First-principles data

Q: What does evGW@r2SCAN give for CaY2TiO6 (space group R3, no. 146) (keeping the CaIn2TiO6 lattice)?
A: The calculated band gap is 7.1 eV.

Q: What does DFT-PBEsol give for ordered Mg0.5Zn0.5S0.25Se0.75 (space group P3m1, no. 156) (remark: without LO-TO splitting)?
A: The highest zone-center phonon frequency is 367 cm-1.

Task: estimate the DFT (r2SCAN) result for ZnSnF6 (space group R-3) (+3% biaxial strain in the (0001) plane, other dimensions held).
Answer: lowest optical phonon at the zone centre (negative if imaginary) 97.45 cm⁻¹, mean electronic relative permittivity 2.193, long-wavelength refractive index (mean over directions) 1.481 and birefringence (extraordinary less ordinary index) 0.010

Q: What does DFT (r2SCAN) give for Au2Pd2SnSb (space group R3m)?
A: The resistivity times mean free path, ρλ (along c) is 20.73 10⁻¹⁶ Ω m².

Q: What does hybrid DFT (HSE06) give for Ta2Ru2VN5 (space group P-6m2, no. 187)?
A: The density of states within about 0.2 eV of the Fermi level is 0.509 states/eV per atom.

Task: estimate the SevenNet-0 (machine-learned potential) result for AlGa2SbO7 (space group Cm, no. 8).
Answer: lowest optical phonon at the zone centre (negative if imaginary) 14.09 cm⁻¹

Task: estimate the DFT (r2SCAN) result for CdMg3S3Se (space group Pmm2).
Answer: hole mass (harmonic mean over directions) 0.641 m_e

Task: estimate the PBEsol+D3(BJ) result for AlSb (+1% strain applied along the [110] axis) (remark: without LO-TO splitting).
Answer: highest zone-center phonon frequency 329 cm-1
Experiment gives unstrained AlSb (F-43m) a highest zone-centre phonon of 319 cm⁻¹ (infrared reststrahlen reflectivity).

Q: What does MACE-MPA-0+D3(BJ) (machine-learned potential) give for Li2GeO3 (space group Cc)?
A: The bulk modulus is 78 GPa.

Q: What does HSEsol give for MgCdZnSe3 (space group R3m, no. 160) (remark: without LO-TO splitting)?
A: The highest zone-center phonon frequency is 301 cm-1.

Q: What does MS1 give for ScHfN (space group P-6m2, no. 187)?
A: The density of states within about 0.2 eV of the Fermi level is 0.374 states/eV per atom.

Q: What does r2SCAN+D4 give for NaBaSF (space group P4/nmm)?
A: The static dielectric constant is 11.